First-principles data

r2SCAN predicts that Ti8In2C3N3 [P-3m1] has a lattice constant a of 3.073 Å and a lattice constant c of 23.86 Å.

HSE06 gives Ag1 Te2 Y1 [P-3m1, #164] a lattice constant a of 4.347 Å, a lattice constant c of 7.048 Å, a density of 6.506 g/cm³, a mean distance to the nearest neighbour of 3.059 Å and a mean distance from Te to its 6 nearest neighbours of 3.067 Å. Measurements on Ag1 Te2 Y1 (trigonal, CuScS2 type, P3m1) find a density of 6.6 g/cm³ (X-ray).

r2SCAN predicts that YCu2Al3 [P6/mmm] has a lattice constant a of 5.314 Å and a lattice constant c of 4.030 Å.

HSE06+D3 predicts that P substituting for N (2-fold site) in KN2O2SF5 [P21/m] (1 in 8) has a lattice constant a of 5.204 Å, a lattice constant b of 5.557 Å, a lattice constant c of 10.88 Å, a mean distance from the doped site to its nearest neighbour of 1.702 Å and a change in volume per atom of 5.032 %.

r2SCAN predicts that arsenic incorporated on the germanium sublattice (As_Ge) (site 1 of 11) in ordered Ge0.6875Si0.3125 [P1, #1] (site fraction 1/44) has a lattice constant a of 3.962 Å, a lattice constant b of 6.873 Å, a lattice constant c of 13.11 Å, a mean distance from the doped site to its 4 nearest neighbours of 2.488 Å and a change in volume per atom of 0.382 %.

r2SCAN predicts that Cu substituting for Au in WPt6Au [P4/mmm] (1 in 4) has a lattice constant a of 3.965 Å, a lattice constant c of 7.822 Å, a mean distance from the doped site to its 12 nearest neighbours of 2.791 Å and a change in volume per atom of -1.066 %.

PBEsol gives Bi1 Gd1 O3 [Cm, #8] a lattice constant a of 8.846 Å, a lattice constant b of 8.630 Å and a lattice constant c of 4.425 Å.

r2SCAN predicts that Mg substituting for Ag (site 1 of 2) in Pt5Ag3 [C2/m] (1 in 9) has a lattice constant a of 12.25 Å, a lattice constant b of 2.779 Å, a lattice constant c of 9.398 Å, a mean distance from the doped site to its 12 nearest neighbours of 2.818 Å and a change in volume per atom of -0.305 %.

r2SCAN predicts that In3 Zn2 [P4/mbm, #127] has a lattice constant a of 7.155 Å, a lattice constant c of 4.262 Å, a density of 7.233 g/cm³, a mean distance to the nearest neighbour of 2.750 Å and a shortest distance between two atoms of 2.517 Å.

r2SCAN gives zinc incorporated on the gallium sublattice (Zn_Ga) (3-fold site) in Ba1 Ga6 Mg2 [Immm, #71] (site fraction 1/24) a lattice constant a of 4.326 Å, a lattice constant b of 7.647 Å, a lattice constant c of 11.96 Å, a mean distance from the doped site to its 3 nearest neighbours of 2.483 Å and a change in volume per atom of -0.126 %.

r2SCAN gives Cd2 Hg1 O3 [R-3m, #166] a lattice constant a of 3.420 Å and a lattice constant c of 26.83 Å.

r2SCAN gives V substituting for Ta in TaPdCu4 [F-43m] (1 in 4) a lattice constant a of 6.743 Å, a mean distance from the doped site to its 16 nearest neighbours of 2.834 Å and a change in volume per atom of -0.121 %.

PBEsol predicts that palladium diselenide [Pbca, #61] has a lattice constant a of 6.138 Å, a lattice constant b of 6.141 Å and a lattice constant c of 6.141 Å. In the lab, it shows a = 5.741, b = 5.866, c = 7.691 Å (powder, on the paper's own axes).

r2SCAN predicts that manganese incorporated on the copper sublattice (Mn_Cu) (site 2 of 2) in Cu3 Ga3 Se8 Si1 [P-4, #81] (site fraction 1/6) has a lattice constant a of 5.648 Å, a lattice constant c of 10.76 Å, a mean distance from the doped site to its 4 nearest neighbours of 2.495 Å and a change in volume per atom of 1.964 %.

r2SCAN gives As2 Ga5 N1 P2 [Imm2, #44] a lattice constant a of 3.787 Å, a lattice constant b of 18.97 Å and a lattice constant c of 5.312 Å.

r2SCAN predicts that LuAuAl [P31m] has a lattice constant a of 7.129 Å and a lattice constant c of 4.046 Å.

r2SCAN predicts that In1 La1 O1 Se2 [Aem2, #39] has a lattice constant a of 13.42 Å, a lattice constant b of 5.831 Å and a lattice constant c of 5.927 Å.

r2SCAN predicts that Ni2 Si4 Zr3 [C2/m, #12] has a lattice constant a of 9.689 Å, a lattice constant b of 3.919 Å and a lattice constant c of 7.670 Å.

r2SCAN gives Al1 Cu1 Ni1 Zr1 [P-6m2, #187] a lattice constant a of 4.143 Å, a lattice constant c of 8.004 Å, a density of 6.713 g/cm³, a mean distance to the nearest neighbour of 2.523 Å and a shortest distance between two atoms of 2.459 Å.

r2SCAN gives As1 Au2 Ba2 Sn1 [P-6m2, #187] a lattice constant a of 4.640 Å and a lattice constant c of 9.619 Å.

r2SCAN predicts that Zn substituting for Ge in Fe3Ge [Pm-3m] (25% Zn) has a lattice constant a of 3.647 Å, a mean distance from the doped site to its 12 nearest neighbours of 2.569 Å and a change in volume per atom of -1.527 %.

r2SCAN gives zirconium incorporated on the yttrium sublattice (Zr_Y) in ThSi2-type yttrium disilicide (site fraction 1/10) a lattice constant a of 3.915 Å, a lattice constant c of 14.82 Å, a mean distance from the doped site to its 12 nearest neighbours of 3.021 Å and a change in volume per atom of -1.298 %.

HSE06 gives Rb2AsOF5 [I4mm] a lattice constant a of 5.980 Å, a lattice constant c of 9.218 Å, a density of 3.595 g/cm³, a mean distance to the nearest neighbour of 2.042 Å and a shortest distance between two atoms of 1.654 Å.

HSE06 predicts that germanium incorporated on the oxygen sublattice (Ge_O) (next to 3 Al) in calcium titanate-type magnesium aluminum oxide (site fraction 1/24) has a lattice constant a of 2.835 Å, a lattice constant b of 9.322 Å, a lattice constant c of 9.659 Å, a mean distance from the doped site to its 3 nearest neighbours of 2.326 Å and a change in volume per atom of 7.403 %.